Computed values

According to r2SCAN, Fe5Sn (C2/m) has a max. atomic moment of 2.81 μ_B, a magnetisation μ0M of 1.92 T, an unsigned degree of spin polarisation at EF of 28 % and an energy gain of the FM state over the most stable alternative spin configuration of 118 meV per magnetic atom.

At the r2SCAN+U level, nickel metasilicate (NiSiO₃) (C2/c, monoclinic) shows a max. atomic moment of 1.73 μ_B, a magnetisation μ0M of 0.00 T and an energy gain of the FM state over the most stable alternative spin configuration of -1 meV per magnetic atom.

According to r2SCAN, intermetallic GdCd₃ (P6₃/mmc, hexagonal) has a max. atomic moment of 7.26 μ_B, a magnetisation μ0M of 0.00 T, an unsigned degree of spin polarisation at EF of 0.00 % and an energy gain of the FM state over the most stable alternative spin configuration of -23 meV per magnetic atom.

According to r2SCAN, cobalt distannide (CoSn₂) (I4/mcm, tetragonal) has a max. atomic moment of 0.59 μ_B, a magnetisation μ0M of 0.00 T, an unsigned degree of spin polarisation at EF of 0.00 % and an energy gain of the FM state over the most stable alternative spin configuration of -18.3 meV per magnetic atom.

At the r2SCAN level, intermetallic Co₃Pd (P6₃/mmc, hexagonal) shows a max. atomic moment of 2.05 μ_B, a magnetisation μ0M of 1.46 T, an unsigned degree of spin polarisation at EF of 38 % and an energy gain of the FM state over the most stable alternative spin configuration of 95 meV per magnetic atom.

According to HSE06, iron titanium oxide (Fe₁₁Ti₅O₂₄) (P1, triclinic) (remark: the magnetic order is undecided) has a max. atomic moment of 3.93 μ_B, a magnetisation μ0M of 0.34 T and an energy gain of the FM state over the most stable alternative spin configuration of -85 meV per magnetic atom.

At the r2SCANh level, B-phase vanadium dioxide (remark: the magnetic order is undecided) shows a max. atomic moment of 0.86 μ_B and a magnetisation μ0M of 0.34 T.

At the r2SCAN level, intermetallic Tc₃Co (P6₃/mmc, hexagonal) (remark: the magnetic order is undecided) shows a max. atomic moment of 0.92 μ_B, a magnetisation μ0M of 0.13 T, an unsigned degree of spin polarisation at EF of 44 % and an energy gain of the FM state over the most stable alternative spin configuration of 1 meV per magnetic atom.

At the r2SCAN+rVV10 level, indium tungsten oxide (InWO₄) (Cmmm, orthorhombic) (remark: the magnetic order is undecided) shows a max. atomic moment of 0.42 μ_B, a magnetisation μ0M of 0.16 T and an energy gain of the FM state over the most stable alternative spin configuration of 0.0 meV per magnetic atom.

According to r2SCAN, titanium vanadium tungsten oxide (Ti₄V₇WO₂₈) (R3, rhombohedral) (remark: the magnetic order is undecided) has a max. atomic moment of 0.09 μ_B, a magnetisation μ0M of 0.01 T and an unsigned degree of spin polarisation at EF of 15 %.

At the r2SCAN level, scandium selenide (Sc₃Se) (Pnma, orthorhombic) (remark: the magnetic order is undecided) shows a max. atomic moment of 0.10 μ_B, a magnetisation μ0M of 0.00 T, an unsigned degree of spin polarisation at EF of 0.00 % and an energy gain of the FM state over the most stable alternative spin configuration of -3 meV per magnetic atom.

At the r2SCAN+U level, CaCr2O4 (Fd-3m) shows a max. atomic moment of 2.50 μ_B, a magnetisation μ0M of 0.85 T and an energy gain of the FM state over the most stable alternative spin configuration of 2 meV per magnetic atom. Experiment gives CaCr2O4 (Pnma) an ordered moment of 2.88 μB (for Cr, 1.5 K, neutron powder diffraction).

At the r2SCAN level, nickel hexacyanoplatinate (NiPt(CN)₆) (Fm3̄m, cubic) shows a max. atomic moment of 1.69 μ_B, a magnetisation μ0M of 0.00 T and an energy gain of the FM state over the most stable alternative spin configuration of -2 meV per magnetic atom.

At the r2SCAN level, bismuth osmium oxide (Bi₅Os₂O₁₂) (C2/m, monoclinic) shows a max. atomic moment of 0.64 μ_B, a magnetisation μ0M of 0.00 T and an energy gain of the FM state over the most stable alternative spin configuration of -50 meV per magnetic atom.

At the r2SCAN level, Y₁₅MnGe₁₆O₅₆ (Cm, monoclinic) (remark: the magnetic order is undecided) shows a max. atomic moment of 3.24 μ_B and a magnetisation μ0M of 0.05 T.

At the r2SCAN level, U2NiC3 (Pnma) shows a max. atomic moment of 1.28 μ_B, a magnetisation μ0M of 0.00 T, an unsigned degree of spin polarisation at EF of 0.00 % and an energy gain of the FM state over the most stable alternative spin configuration of -27 meV per magnetic atom.

At the r2SCAN level, lanthanum germanide (La₅Ge₃) (P6₃/mcm, hexagonal) (remark: the magnetic order is undecided) shows a max. atomic moment of 0.15 μ_B, a magnetisation μ0M of 0.07 T and an unsigned degree of spin polarisation at EF of 27 %.

At the r2SCAN+U level, BiCoO(AsO₄) (P1̄, triclinic) shows a max. atomic moment of 2.60 μ_B, a magnetisation μ0M of 0.00 T and an energy gain of the FM state over the most stable alternative spin configuration of -4 meV per magnetic atom.

At the r2SCAN+rVV10 level, hafnium titanium selenide (Hf₂TiSe₄) (C2/m, monoclinic) shows a max. atomic moment of 1.08 μ_B, a magnetisation μ0M of 0.00 T, an unsigned degree of spin polarisation at EF of 0.00 % and an energy gain of the FM state over the most stable alternative spin configuration of -15.1 meV per magnetic atom.

At the r2SCAN level, intermetallic FeCo₃Ni₃ (R3m, rhombohedral) shows a max. atomic moment of 2.86 μ_B, a magnetisation μ0M of 1.60 T and an unsigned degree of spin polarisation at EF of 70 %.

According to r2SCAN+rVV10, α-manganese molybdate (C2/m, monoclinic) has a max. atomic moment of 4.05 μ_B, a magnetisation μ0M of 0.00 T and an energy gain of the FM state over the most stable alternative spin configuration of -15 meV per magnetic atom.

According to r2SCANh, barium tantalum vanadium oxide (Ba₇Ta₁₆VO₄₈) (P3̄1m, trigonal) (remark: the magnetic order is undecided) has a max. atomic moment of 2.59 μ_B and a magnetisation μ0M of 0.03 T.

According to r2SCAN, iron arsenide (Fe₅₃As) (R32, rhombohedral) has a max. atomic moment of 3.12 μ_B, a magnetisation μ0M of 2.56 T, an unsigned degree of spin polarisation at EF of 43 % and an energy gain of the FM state over the most stable alternative spin configuration of 42 meV per magnetic atom.

According to r2SCAN, technetium aluminum carbide (TcAl₁₅C₈) (P3m1, trigonal) (remark: the magnetic order is undecided) has a max. atomic moment of 0.48 μ_B, a magnetisation μ0M of 0.03 T, an unsigned degree of spin polarisation at EF of 17 % and an energy gain of the FM state over the most stable alternative spin configuration of 2 meV per magnetic atom.

At the r2SCAN level, Ba₂La₄CuPtO₁₀ (Cmmm, orthorhombic) (remark: the magnetic order is undecided) shows a max. atomic moment of 0.61 μ_B, a magnetisation μ0M of 0.04 T and an energy gain of the FM state over the most stable alternative spin configuration of 0.0 meV per magnetic atom.

At the r2SCAN+U+rVV10 level, PtVO4 (I41md) shows a max. atomic moment of 0.87 μ_B, a magnetisation μ0M of 0.00 T and an energy gain of the FM state over the most stable alternative spin configuration of -4 meV per magnetic atom.

According to r2SCAN, Fe4CoGa2 (R-3m) has a max. atomic moment of 2.69 μ_B, a magnetisation μ0M of 1.57 T, an unsigned degree of spin polarisation at EF of 43 % and an energy gain of the FM state over the most stable alternative spin configuration of 81 meV per magnetic atom.

According to r2SCAN, scandium carbide (Sc₅C) (R3̄m, rhombohedral) (remark: the magnetic order is undecided) has a max. atomic moment of 0.66 μ_B, a magnetisation μ0M of 0.21 T, an unsigned degree of spin polarisation at EF of 6 % and an energy gain of the FM state over the most stable alternative spin configuration of 2 meV per magnetic atom.

According to r2SCAN, VCrC (P21212) (remark: the magnetic order is undecided) has a max. atomic moment of 0.71 μ_B, a magnetisation μ0M of 0.00 T, an unsigned degree of spin polarisation at EF of 0.00 % and an energy gain of the FM state over the most stable alternative spin configuration of -3 meV per magnetic atom.

At the r2SCAN+U level, CaFeO(AsO₄) (P1̄, triclinic) shows a max. atomic moment of 3.83 μ_B, a magnetisation μ0M of 0.00 T and an energy gain of the FM state over the most stable alternative spin configuration of -140 meV per magnetic atom.

According to r2SCAN, Fe3B4 (Immm) has a max. atomic moment of 1.82 μ_B, a magnetisation μ0M of 0.00 T, an unsigned degree of spin polarisation at EF of 0.00 % and an energy gain of the FM state over the most stable alternative spin configuration of -12 meV per magnetic atom.

At the r2SCAN level, VCoSi (Pnma) shows a max. atomic moment of 1.06 μ_B, a magnetisation μ0M of 0.00 T and an energy gain of the FM state over the most stable alternative spin configuration of -31 meV per magnetic atom.